| formula | space group | system | theory | remark | result | expt. |
|---|---|---|---|---|---|---|
| diamond cubic Si | - | (001) facet, 5.4-Å-thick slab passivated with hydrogen | r2SCAN meta-GGA | - | ionization potential 5.6 eV | - |
| HfTa2Mo2C5 | C2/m | (110) surface, 5.9 Å film | GGA-PBE | - | work function Φ 3.9 eV | - |
| HfTiO$_{4}$ | I4$_{1}$md | (110) facet, 4.7 Å thick | HSE06 hybrid DFT | - | ionization potential 8.9 eV | - |
| LiCu$_{3}$ | Fmmm | -0.5% biaxial strain in the (110) plane | RPBE | - | DOS near E$_{F}$ (about ±0.4 eV) 0.326 states/eV per atom | - |
| Ta$_{4}$NbC$_{5}$ | - | (100) film, around 9 Å thick, {211} surface in the parent cubic setting | GGA-PBE | - | DOS near E$_{F}$ (about ±0.2 eV) 0.308 states/eV per atom | - |
| Ga$_{3}$AlN$_{4}$ | Pm | O replacing N (site 3 of 4), 1/16 substitution | DFT-LDA | - | calculated largest E$_{g}$ near the Fermi energy 1.971 eV; calculated energy of the lowest unoccupied state relative to the highest occupied state 0.000 eV | Al0.25Ga0.75N (alloy): optical gap 4.2 eV (film, nanostructure, 10 K, approximate absorption edge, waveguide layer in GaN quantum dot heterostructure, photoluminescence excitation) |
| WGeSi | Fmm2 | (010) surface, 14.0 Å film | r2SCAN meta-GGA | - | DOS near E$_{F}$ (about ±0.2 eV) 0.507 states/eV per atom | - |
| Sn$_{3}$GeO$_{8}$ | P2 | Ti replacing Sn (site 2 of 3), 1/6 substitution | PET-OMat-S (machine-learned potential) | - | ΔE$_{sub}$ -4.2 eV | - |
| Al6Te3Se2S | - | sheet | LAK | doubtful | ionization potential 5.4 eV | - |
| InTe | P6$_{3}$/mmc | Zn replacing In, 1/16 substitution | DFT-LDA | doubtful | net spin magnetisation per cell 0.267 μB; maximum atom-resolved spin moment 0.020 μB | - |
| ZrS$_{2}$ | - | neutral antisite S on the Zr sublattice in a sheet, supercell size: 36 atoms | GGA-PBE | doubtful | ionization potential 6.3 eV | - |
| α-GeSe | Pnma | sheet, layer count 3 | HSE06@PBE | - | E$_{vac}$ − E$_{CBM}$ 3.4 eV | GeSe (Pnma): electron affinity 4.27 eV (ionisation energy less the band gap) |
| CoNiCu | P3m1 | - | EAM (force field) | - | elastic stiffness coefficient c$_{44}$ 60.01 GPa | - |
| Sc$_{2}$InN$_{3}$ | P$\bar{3}$m1 | Cd replacing Sc (site 1 of 2), 1/12 substitution | GGA-PBE | - | cell length a 3.259 Å; lattice parameter c 15.88 Å; doped-site bond distance d$_{avg}$, averaged over the 6 nearest neighbours 2.408 Å; per-atom volume change ΔV/V$_{0}$ 1.154 % | - |
| TaMoSe$_{4}$ | Cm | sheet, 1-layer slab | PBE+D3(BJ) | - | E$_{form}$ -0.6 eV per atom | - |
| Ti4Al2CN | P-3m1 | Ga substituting for Al, 12.5% Ga | GGA-PBEsol | - | DOS near E$_{F}$ (about ±0.4 eV) 0.422 states/eV per atom | - |
| MoSeTe | P$\bar{6}$m2 | neutral missing Te atom, 24-atom supercell, referenced to the pure elements | rev-vdW-DF2 | - | defect formation enthalpy ΔH$_{f}$ 2.3 eV | - |
| MnP-type PdSi | - | (010) facet, 6.9 Å thick | GGA-PBEsol | - | γ$_{surf}$ 1.6 J/m2 | - |
| Si$_{3}$GeSn$_{2}$ | P3m1 | (11$\bar{2}$0) facet, 8.3-Å-thick slab passivated with hydrogen | GGA-PBE | - | ionization potential 4.6 eV | - |
| C54 TiSi2 | Fddd | (001) surface, 6.4 Å film | GGA-PBE | - | γ$_{surf}$ 1.9 J/m2 | - |
| Ba$_{2}$TiSnO$_{6}$ | Amm2 | neutral missing O atom (next to 1 Ti), 30-atom supercell, referenced to the pure elements | MACE-MPA-0 (machine-learned potential) | - | defect formation enthalpy ΔH$_{f}$ 4.1 eV | - |
| IrCuAl$_{4}$ | I422 | neutral antisite Cu on the Ir sublattice, 24-atom supercell, referenced to the pure elements | r2SCAN meta-GGA | - | defect formation enthalpy ΔH$_{f}$ 1.8 eV | - |
| hexagonal CdSe | - | Cl replacing Se, 1/18 substitution | GGA-PBEsol | - | cell length a 4.321 Å; lattice parameter c 7.070 Å; doped-site bond distance d$_{avg}$, averaged over the 4 nearest neighbours 2.805 Å; per-atom volume change ΔV/V$_{0}$ 1.163 % | - |
| trigonal Te | P3$_{1}$21 | - | GGA-PBE | - | cell length a 4.490 Å; lattice parameter c 5.961 Å; volumetric mass density 6.107 g/cm^3; mean NN distance 2.902 Å; shortest interatomic distance 2.902 Å | a = 4.45, c = 5.88 Å (A8), density 6.24 g/cm³ (hexagonal-rhombohedral, 293 K) |